Calculated properties

AgPt7 [R-3m] | EAM (force field) | atomic volume: 15.2 Å³ per atom
ordered PtSe0.125S0.875 [P1], -0.8% uniaxial strain parallel to [010] | r2SCAN | atomic volume: 17.5 Å³ per atom
CeNi2Al3 [P6/mmm] | SevenNet-0 (machine-learned potential) | atomic volume: 16.2 Å³ per atom
Y3Ga2SnGe [Cm] | r2SCAN | atomic volume: 23.4 Å³ per atom
hexagonal WO3 [P6/mmm], +2% biaxial strain in the (11-20) plane | PET-OMat-S (machine-learned potential) | atomic volume: 16.2 Å³ per atom [experimental value: unstrained WO3 (P6/mmm): volume 14.99 Å³/atom (diffraction)]
Ba2OsP2 [I4/mmm], at 3 GPa | PET-OMat-S (machine-learned potential) | atomic volume: 29.5 Å³ per atom
CsAlTe2 [Immm], at 8 GPa | HSE06 | atomic volume: 30.9 Å³ per atom
H4MnO2Cl2 [C2/m], +1.5% uniaxial strain parallel to [001] | PBEsol (remark: not the ground state) | atomic volume: 12.7 Å³ per atom [experimental value: unstrained H4MnO2Cl2 (C2/m): volume 13.22 Å³/atom (diffraction)]
BaSrScFeO6 [F-43m] | HSE06 (remark: not the ground state) | atomic volume: 12.3 Å³ per atom
Co4InSn2Sb [I4/mmm] | PBEsol | atomic volume: 16.6 Å³ per atom
MgSnH6 [R-3] | PBEsol | atomic volume: 10.3 Å³ per atom
Mg3LuSc2N3O3 [C2/m] | PBEsol | atomic volume: 10.9 Å³ per atom
indium bismuthide (InBi) [P4/nmm], (110) in-plane biaxial strain of +2.4% | LDA | atomic volume: 30.0 Å³ per atom [experimental value: unstrained InBi (P4/nmm): volume 29.88 Å³/atom (diffraction)]
WTi3O8 [Immm], (001) in-plane biaxial strain of +2.4% | MACE-MPA-0 (machine-learned potential) | atomic volume: 11.5 Å³ per atom
Fe5CoNi2 [I4/mmm], (001) in-plane biaxial strain of +1% | MEAM (force field) | atomic volume: 11.6 Å³ per atom
p-chloranil (C6Cl4O2), at 3 GPa | SevenNet-l3i5+D3(BJ) (machine-learned potential) | atomic volume: 14.3 Å³ per atom [experimental value: C6Cl4O2 (P21/c) at ambient pressure: volume 16.71 Å³/atom (123 K, diffraction)]
B2 PdAl [Pm-3m], (001) in-plane biaxial strain of +0.8% | LAK (remark: doubtful: the k-mesh, or the interpolation on it, may be too coarse) | atomic volume: 14.8 Å³ per atom
ordered NbW0.5Mo0.5 [Fm-3m] | PBEsol | atomic volume: 16.4 Å³ per atom
GeI3 [R-3], (10-10) in-plane biaxial strain of -1.5% | rev-vdW-DF2 | atomic volume: 41.4 Å³ per atom
SrSbAsO6 [P-31c] | SevenNet-l3i5 (machine-learned potential) | atomic volume: 14.0 Å³ per atom
Sc2GeO4 [R-3m], at 1.5 GPa | r2SCAN | atomic volume: 12.7 Å³ per atom
NiAl3 [Pmmm] | PBEsol | atomic volume: 13.9 Å³ per atom
BaNbSb2 [R-3m] | PBEsol | atomic volume: 28.7 Å³ per atom
CdF2 [Pnma], +3% biaxial strain in the (010) plane | r2SCAN | atomic volume: 12.4 Å³ per atom [experimental value: unstrained CdF2 (Fm-3m): volume 13.03 Å³/atom (diffraction)]
K4AuCuAsP [Cm], at 2 GPa | HSE06 | atomic volume: 26.3 Å³ per atom
TiNi4Zn2Ge [P4/mmm], P4/mmm ordering, 33% unlike pairs | PBEsol | atomic volume: 11.9 Å³ per atom
Ge3Bi2Te6 [R3m], at 6 GPa | optPBE-vdW | atomic volume: 28.1 Å³ per atom [experimental value: Ge3Bi2Te6 (R3m) at ambient pressure: volume 28.37 Å³/atom (diffraction)]
Mo5Co3Ni2 [Cm], at 10 GPa | MACE-MPA-0 (machine-learned potential) | atomic volume: 12.6 Å³ per atom
CdCrSi4O10 [P4/ncc] | SevenNet-0 (machine-learned potential) | atomic volume: 13.3 Å³ per atom
Zn4AlGaO7 [P63/mmc] | PBEsol | atomic volume: 11.0 Å³ per atom
LaAlTeSe [Pm] | HSE06 | atomic volume: 27.0 Å³ per atom
Cd6HgTe7 [R3m] | MACE-MPA-0 (machine-learned potential) | atomic volume: 36.9 Å³ per atom